First-principles data

| Crystal | Symmetry | System | Method | Remark | Calculated minimum direct band gap [eV] | experiment |
|---|---|---|---|---|---|---|
| orthorhombic SnPb4SeTe4 (100) surface | Imm2 | d_slab = 9.1 Å | revPBE | - | 0.842 | - |
| triclinic ordered Sb2Se1.5Te1.5 (110) surface | P-1 | d_slab = 14.0 Å | DFT-HSE06 | - | 0.770 | - |
| HgZnS2 | P63mc | (10-10) surface, 6.8 Å film | DFT-PBEsol | - | 0.960 | - |
| monoclinic Ge4NF4Cl | Cm | sheet, 2-layer | rVV10 | - | 1.849 | - |
| trigonal ordered Cd0.5Zn0.5O (11-20) surface | P3m1 | d_slab = 16.8 Å | DFT-r2SCAN | - | 0.778 | - |
| cubic SrF2 | Fm-3m | (110) surface, 12.2 Å film | HSE06@PBE | - | 7.470 | - |
| rhombohedral NbLiO3 | R3c | - | DFT-HSE06 | - | 4.896 | smallest direct gap 4.12 eV (optical absorption) |
| monoclinic CdGeI4 | Pm | sheet, 1 layer thick | PBE+D3(BJ) | - | 2.453 | - |
| trigonal HfSSe | P3m1 | sheet, 2-layer | DFT-PBE | - | 1.622 | - |
| orthorhombic HgGeSe2 (100) surface | Pmn2_1 | d_slab = 5.9 Å | DFT-PBE | - | 0.874 | - |
| rhombohedral ordered Sn0.5Ge0.5Se0.5Te0.5 (11-20) surface | R3m | d_slab = 8.4 Å | HSE06@PBE | - | 1.099 | - |
| zinc-blende CuCl (110) surface | - | d_slab = 9.6 Å | PBE+D3(BJ) | doubtful: the cells may differ in a second way, such as a distortion that only some of them made, so their differences needn't come from the stated change | 1.127 | bulk CuCl (F-43m): band gap 3.4 eV |
| theta-Al2O3 (100) surface | - | d_slab = 11.6 Å | DFT-HSE06 | - | 6.107 | bulk Al2O3 (sapphire, R-3c): band gap 9.0 eV |
| SnPtS2Se2 | Pm | sheet, 2 layers | rev-vdW-DF2 | - | 1.082 | - |
| GaSb (110) surface | - | d_slab = 8.8 Å | PBE+D3(BJ) | - | 0.839 | bulk GaSb (zincblende, F-43m): band gap 0.7 eV (300 K) |
| MgZnO2 | R-3m | (10-10) surface, 3.5 Å film | HSE06@PBE | - | 2.970 | MgZnO2 (alloy, P63mc): band gap 4.5 eV (film) |